Simulation summary

Formula  Symmetry  Functional  Calculated band gap [eV]  measured
La3LuO6  P3m1, #156  DFT (LDA)  3.75  -
TiS3  P21/m, #11  ωB97X  5.66  band gap 1.07 eV (optical absorption)